Computed values

We ran PET-OMAD-S (machine-learned potential) on B3 AlAs and found that its cell volume per atom is 22.9 Å³/atom. Experiment gives it a volume of 22.67 Å³/atom (diffraction).
When a neutral Mo-on-W antisite defect (site 1 of 2) in ordered W$_{0.5}$Mo$_{0.5}$SeTe (P3m1, trigonal) (36-atom cell, from the pure elements) is calculated with rev-vdW-DF2 (remark: doubtful: it includes the strain energy of another functional's geometry), the formation enthalpy is -0.56 eV.
When beta-TaNO(001) (10.3 Å film) is calculated with PBE0@PBE, the theoretical direct gap E$_{g}$,dir is 3.828 eV. Experimentally, bulk TaNO (P21/c) has a smallest direct gap of 2.67 eV (powder, optical).
When a neutral Ta-on-Nb antisite defect in NbTaO$_{5}$ (Pmm2, orthorhombic) (28-atom cell, from the pure elements) is calculated with SevenNet-0 (machine-learned potential), the formation enthalpy is -1.09 eV.
We ran PBE0@PBE on a neutral N interstitial in ordered Ge$_{0.5}$Si$_{2.5}$N$_{4}$ (Pm, monoclinic) (28-atom cell) and found that its theoretical electronic gap between occupied and empty levels is 2.926 eV, its net μ$_{spin}$ per cell is 1 μ_B and its maximum spin magnetic moment on a single atom is 0.182 μ_B.
When MgZnGe2O6 (C2/c) is calculated with SevenNet-l3i5 (machine-learned potential), the cell volume per atom is 11.6 Å³/atom.
When neutral H in an interstitial position in rocksalt CsCl (Fm$\bar{3}$m, cubic) (32-atom cell, Cs-rich) is calculated with PET-OMat-S (machine-learned potential), the formation enthalpy is 2.17 eV.
We ran r2SCAN on the (010) surface of TiPdSi2 (Pmc21) (9.5 Å film) and found that its vacuum work function is 4.69 eV.